{"formula": "NiAs-type CuSn", "sg": "P6₃/mmc, #194", "case": "+1% uniaxial strain along [0001]", "xc": "SevenNet-0 (machine-learned potential)", "energy relative to the unstrained structure [meV atom⁻¹]": 0.421, "stress along the uniaxial loading direction (positive for tension) [GPa]": 0.714}
{"formula": "magnesite (CMgO₃)", "sg": "R3̄c, #167", "case": "-0.8% biaxial strain in the (10-10) plane", "xc": "LDA", "energy relative to the unstrained structure [meV atom⁻¹]": 0.837, "mean in-plane stress σ∥ (positive = tensile) [GPa]": -1.910}
{"formula": "GaP", "case": "+1.5% biaxial strain in the (001) plane, other dimensions held", "xc": "PBEsol", "average nearest-neighbor distance ⟨dNN⟩ [angstrom]": 2.379, "shortest center-to-vertex distance in the P coordination polyhedron [angstrom]": 2.379, "longest P–neighbour distance in the first coordination sphere [angstrom]": 2.379}
{"formula": "Au", "measured": "shear modulus = 27 GPa, Young's modulus = 81 GPa (hard), C11 = 186 GPa (fcc), C12 = 166 GPa (single crystal), C44 = 42 GPa (fcc)", "xc": "PBEsol", "DOS within ~0.4 eV of EF [states/eV per atom]": 0.321, "shear modulus (VRH average) [GPa]": 23.64, "Hill-averaged Young's modulus [GPa]": 67.86, "C11 [GPa]": 191.8, "C12 [GPa]": 165.4, "C44 [GPa]": 34.90}
{"formula": "pyrite-type RuS2", "sg": "Pa-3", "measured": "volume = 14.72 Å³/atom (diffraction)", "xc": "PBEsol", "average volume per atom [Å³/atom]": 14.5}
{"formula": "cubic AuLi₂Sn", "sg": "F4̄3m, #216", "measured": "a = 6.438 Å (diffraction)", "xc": "PBEsol", "lattice parameter along the a axis [angstrom]": 6.436, "mass per unit volume [g/cm3]": 8.211, "average nearest-neighbor distance ⟨dNN⟩ [angstrom]": 2.787}
{"formula": "TaWMo2", "sg": "P2/m", "xc": "PBEsol", "electron-phonon resistivity at 300 K [μΩ cm]": 4.0}
{"formula": "rhombohedral ordered Ga₀.₅Al₀.₅P", "sg": "R3m, #160", "xc": "PBE+D3(BJ)", "directionally averaged hole effective mass (harmonic mean) [m_e]": 0.261}